{"formula": "Rh3Ni5", "sg": "I-4m2", "xc": "PET-OMat-S (machine-learned potential)", "volume [Å3/atom]": 12.1}
{"formula": "PSiTe₂Y₄", "sg": "No. 74", "xc": "DFT (r2SCAN)", "volume [Å3/atom]": 26.8}
{"formula": "HfS₂TaTe₂", "sg": "No. 156", "xc": "r²SCAN+rVV10", "volume [Å3/atom]": 24.7}
{"formula": "arsenopyrite-type rhodium diantimonide", "case": "+2.4% axial strain in the [100] direction", "measured": "unstrained RhSb2 (P21/c): volume = 21.58 Å³/atom (diffraction)", "xc": "DFT-PBEsol", "volume [Å3/atom]": 21.9}
{"formula": "ordered AlP₀.₂Sb₀.₈", "sg": "No. 160", "case": "(0001) in-plane biaxial strain of +1%", "xc": "DFT (r2SCAN)", "volume [Å3/atom]": 28.0}
{"formula": "Zn2SSe", "sg": "Pm", "xc": "PET-OMat-S (machine-learned potential)", "volume [Å3/atom]": 21.9}
{"formula": "ordered Mg₀.₇₅Zn₀.₂₅O", "sg": "No. 65", "xc": "DFT-PBEsol", "volume [Å3/atom]": 9.4}
{"formula": "S₄ScZr₃", "sg": "No. 221", "xc": "SevenNet-l3i5 (machine-learned potential)", "volume [Å3/atom]": 18.0}